Compound  Symmetry  Theory  Volume [Å³ per atom]  observed
Rb2ZrF6  P-3m1  r2SCAN  17.2  volume = 17.60 Å³/atom (diffraction)